1. orthorhombic Pd2Ta3HfSb6 in Fmm2, No. 42: HISS DOS within ~0.4 eV of EF 0.447 states/eV per atom, ΔH_mix relative to Ta2PdSb3 (P-4m2) and Hf2PdSb3 (P-4m2) 11.37 meV atom⁻¹
2. CsCl-type RuSc: PBEsol+DMFT max. long-lived d moment (PM state) 0.086 μB, largest instantaneous d-electron local moment 1.421 μB, quasiparticle mass renormalisation 1.115
3. tetragonal Pt3Mn2 in I4/mmm, No. 139: DFT (PBEsol) (remark: not the ground state) second-order elastic constant C13 176.3 GPa, second-order elastic constant C33 271.8 GPa, second-order elastic constant C44 101.2 GPa, maximum site-projected spin moment 3.646 μB, Poisson's ratio from the Hill-averaged bulk and shear moduli 0.333, longitudinal sound velocity vl (polycrystalline) 4.168 km s⁻¹
4. orthorhombic Cu2GeSe3, (010)-plane biaxial strain: +1%: DFT (PBEsol) mean atomic volume 21 Å³/atom; vs observed: unstrained Cu2GeSe3 (Cc): volume 21.48 Å³/atom (293 K, diffraction)
5. L12 Au3Ni: HSE06 hybrid DFT (remark: doubtful) ⟨vF⟩ 8.610 10⁵ m/s
6. MnGaGe in P4/nmm, -2.4% uniaxial strain along [100]: LDA+SOC calculated energy band gap 0.0 eV
7. hexagonal GaTi2N in P6_3/mmc, No. 194: DFT (PBEsol) ab-plane electron-phonon resistivity at room temperature 19.97 μΩ-cm, phonon resistivity ρph parallel to c at room temperature 21.20 μΩ-cm, λep 0.260, electronic mean free path at room temperature 8.618 nm
8. rhombohedral SnSe in R-3m, No. 166: r2SCAN+rVV10 density 5.727 g/cm3, mean nearest-neighbour (NN) spacing 2.732 Å, length of lattice vector a 4.050 Å, length of lattice vector c 24.21 Å, average distance from the Sn site to its 3 nearest neighbors 2.732 Å; vs observed: SnSe (orthorhombic distorted rock salt, Pnma): density 6.18 g/cm³ (300 K)
9. GeS2 in I4/mcm: DFT-LDA heat of formation -0.2 eV per atom; vs observed: GeS2 (phase not stated): formation enthalpy -125.4 kJ/mol (298 K)
10. YSbO2S in P3m1: MACE-MPA-0+D3(BJ) (machine-learned potential) second-order elastic constant C44 70.52 GPa, Poisson's ratio from the Hill-averaged bulk and shear moduli 0.282, longitudinal sound velocity vl (polycrystalline) 5.771 km s⁻¹, polycrystalline transverse sound velocity 3.182 km s⁻¹, Debye temperature derived from elastic moduli 412.2 K
11. hexagonal Ti5Sc in P-62m, No. 189: r2SCAN meta-GGA density 4.303 g/cm3, mean nearest-neighbour (NN) spacing 2.898 Å, length of lattice vector a 5.206 Å, length of lattice vector c 4.675 Å, average distance from the Ti site to its 12 nearest neighbors 2.954 Å
12. PdO2F in C2221, on the lattice of NiO2F: DFT (PBEsol) min. optical phonon freq. at Γ (imag. as negative) 159.3 1/cm